Computed values

Within PET-MAD-S 1.6 (machine-learned potential), cubic ordered PbTe0.75Se0.25 in Pm-3m is found to have an energy of formation of -0.54 eV/atom.

Within r²SCAN+D3(BJ)-ATM, the (1 0 0) surface of tetragonal ThGaSi in I-4m2 (film thickness 6.2 Å) is found to have a theoretical band gap of 0.00 eV.

The neutral O interstitial in rhombohedral ordered In0.5Al0.5N in R-3m (biaxially strained by -0.5% in the (0001) plane (ordered-cell indices), supercell of 28 atoms, chemical potentials of the pure elements) was studied in PBE+D3(BJ) (remark: doubtful: it includes the strain energy of another functional's geometry), where its defect formation energy equals 1.03 eV.

The (0 0 1) surface of moganite (silica) (film thickness 10.3 Å) was studied in r2SCAN meta-GGA, where its surface energy equals 2.38 J/m2. Experimentally, SiO2 (amorphous, fused silica) has a mean surface energy of 0.3 J/m² (approximate, solid-vapour).

Within rev-vdW-DF2, a two-dimensional (2D) nanosheet of rhombohedral cadmium chloride in R-3m (4 layers thick) is found to have an ionization energy of 8.08 eV.

rhombohedral ordered GaP0.4As0.6 in R3m was studied in GLLB-SC, where its theoretical widest gap near the Fermi level equals 1.607 eV and its theoretical gap between filled and empty levels equals 1.607 eV. As measured, GaP0.4As0.6 (alloy, F-43m) has a band gap of 1.91 eV (300 K).

Within DFT-LDA, the (111) surface of L12 Ni3Fe in Pm-3m (6.0 Å film) is found to have a mean distance to the nearest neighbour of 2.409 Å, a distance between the film's outermost nuclei of 3.940 Å and a shortest distance between two atoms of 2.404 Å.

The (11-20) surface of ZrMoN2 in P-6m2 (7.3 Å film) was studied in DFT (PBEsol), where its surface energy equals 2.34 J/m2.

Within RPBE+D3, a two-dimensional (2D) nanosheet of orthorhombic Al2PCl in Pmn2_1 (1 ML) is found to have an ionization energy of 6.01 eV.

Within HSE06@PBE, the (10-10) surface of wurtzite cadmium telluride (film thickness 7.9 Å) is found to have an ionization energy of 5.62 eV. Experimentally, CdTe (F-43m) has an ionisation energy of 5.7 eV.

Within MACE-MPA-0 (machine-learned potential), the (0001) surface of hexagonal Fe3Sn in P6_3/mmc (film thickness 4.3 Å) is found to have a surface energy of 1.28 J/m2.

A sheet of Pt3SeS5 in R3 (1 layer) was studied in PBE+D3(BJ), where its mean distance to the nearest neighbour equals 2.405 Å, its height between the outermost atoms equals 2.627 Å and its lattice constant a equals 6.173 Å.